Crystal & Symmetry & Case & Functional & Remark & Result & lab value \\
\hline
triclinic TlSbS2 & - & - & B3LYP & it relaxed far from the starting structure & volume 33.6 Å³/atom & volume 26.66 Å³/atom (diffraction) \\
rock-salt YSb & Fm-3m & - & r²SCAN & - & volume 29.9 Å³/atom & volume 29.28 Å³/atom (diffraction) \\
CrSc3O6 & R-3 & - & PBE+D3 & - & lattice constant a 8.773 Å; lattice constant c 10.194 Å & a = 8.82, c = 10.22 Å \\
Yb3K6P5S20 & C2/c & - & LDA & - & volume 26.0 Å³/atom & - \\
KAl3(SO4)2(OH)6 & R-3m & - & vdW-DF-cx, Reuss's bound, as under hydrostatic pressure & - & bulk modulus 55 GPa & - \\
brucite (MgO2H2) & - & - & PBE0 & - & static dielectric constant 6.6 & static permittivity 8.9 (brucite) \\
cubic Sc2O3 & Ia-3 & - & PBE0 & - & formation energy -3.75 eV/atom & formation enthalpy -1908.7 kJ/mol (298 K) \\
lanthanum orthoferrite (FeLaO3) & - & - & AM05 & - & net magnetic moment 0.59 μB/atom & saturation moment per atom 0.0088 μB (orthorhombic perovskite, single crystal, in a saturating field, weak ferromagnetic moment of canted antiferromagnet) \\
lacunar spinel V4AlS8 & F-43m & - & BLYP & - & formation energy -1.03 eV/atom & - \\
Cd12Ge17B8O58 & P-4 & - & vdW-DF-cx & - & lattice constant a 14.973 Å; lattice constant c 4.717 Å & a = 14.928, c = 4.697 Å (293 K, diffraction) \\
Eu & Im-3m & - & PBE+D3 & - & lattice constant a 4.271 Å & - \\
CaCu5-type Ni5La & - & - & vdW-DF3-opt2 & - & elastic constant C33 268 GPa; elastic constant C44 64.7 GPa; elastic constant C66 49.6 GPa & C33 230 GPa (hexagonal), C44 59.9 GPa (hexagonal) \\
B2 CoHf & - & - & HSE06, corrected for spin-orbit coupling & - & formation energy -0.51 eV/atom & formation enthalpy -85.7 kJ/mol (by direct synthesis calorimetry) \\
orthorhombic BeSiN2 & - & - & r²SCAN+rVV10 & - & elastic constant C33 546 GPa; elastic constant C44 167 GPa; elastic constant C66 196 GPa & - \\
Sn2Na3ClF6 & R-3c & geometry optimized with r2SCAN & HSE06 & - & calculated band gap 4.23 eV & band gap 3.88 eV (UV-vis-NIR diffuse reflectance) \\
Pb3B3O10N & Pnma & - & BEEF-vdW & - & formation energy -1.61 eV/atom & - \\